Within WC, ReCrO4 [P-43m, no. 215] is found to have a magnetization M of 0.80 μB per atom. The (111) surface of CoPd3 [Pm-3m] (4.5 Å film) was studied in PBE, where its magnetization M equals 0.78 μB per atom. Within PBE, Co4N [Pm-3m, no. 221] is found to have a magnetization M of 1.26 μB per atom. A (001) film of Fe (about 13 Å thick, with Mo for the outermost Fe) was studied in PBE, where its magnetization M equals 1.65 μB per atom. Within LDA, the (111) surface of Be3Mn [Pm-3m] (7.4 Å film) is found to have a magnetization M of 0.00 μB per atom. The (11-20) surface of O3-type NaCrS2 [R-3m] (8.8 Å film) was studied in r2SCAN, where its magnetization M equals 0.75 μB per atom. Within r2SCAN, Co (110) [Fm-3m, no. 225] (5.0 Å film) is found to have a magnetization M of 1.86 μB per atom. Within LDA, NiPd3 (001) [C2/c, no. 15] (8.8 Å film) is found to have a magnetization M of 0.45 μB per atom. Within PBE, L10 PtNi (110) [P4/mmm, no. 123] (7.7 Å film) is found to have a magnetization M of 0.51 μB per atom. Within LDA, InCo2TiN [P4/mmm, no. 123] is found to have a magnetization M of 0.38 μB per atom. Within PBEsol, RuPt3Ni2 [C2/m] is found to have a magnetization M of 0.30 μB per atom. MnSe (001) [Fm-3m, no. 225] (12.8 Å film) was studied in PBE, where its magnetization M equals 2.07 μB per atom. PdPtFe2 (110) [Pmmm, no. 47] (6.5 Å film) was studied in PBE, where its magnetization M equals 1.71 μB per atom. Within LDA, a (110) film of FeRu (about 8 Å thick, with Os for the outermost Ru) is found to have a magnetization M of 1.03 μB per atom. Ru3Cu [Pm-3m, no. 221] was studied in r2SCAN, where its magnetization M equals 0.77 μB per atom. Within PBE, CoSnO3 [R32] is found to have a magnetization M of 0.60 μB per atom. Within LDA, a sheet of PbMnCl2I2 [P2/m] (2 layers) is found to have a magnetization M of 0.83 μB per atom. NiFe2 (0001) [P-3m1, no. 164] (9.7 Å film) was studied in PBEsol, where its magnetization M equals 2.07 μB per atom. The (110) surface of L10 CoPt [P4/mmm] (11.4 Å film) was studied in PBEsol, where its magnetization M equals 1.20 μB per atom. Within PBEsol, TiCrO4 [Cmmm] is found to have a magnetization M of 0.33 μB per atom. The (001) surface of FeSiO3 [C2/c] (5.0 Å film) was studied in LDA, where its magnetization M equals 0.80 μB per atom. Within PBEsol, Co3Mn [Pm-3m, no. 221] (remark: doubtful) is found to have a magnetization M of 0.33 μB per atom. As measured, Co0.75Mn0.25 (alloy, Fm-3m) has a saturation moment per atom of 0.5 μB (magnetisation). CsCl-type SmCd [Pm-3m] was studied in r2SCAN, where its magnetization M equals 2.96 μB per atom. When it is measured, the saturation moment per atom is 0.025 μB (polycrystal, 77 K, magnetization). Within PBEsol, NiPdCoFe3 (010) [Amm2, no. 38] (7.3 Å film) is found to have a magnetization M of 1.82 μB per atom.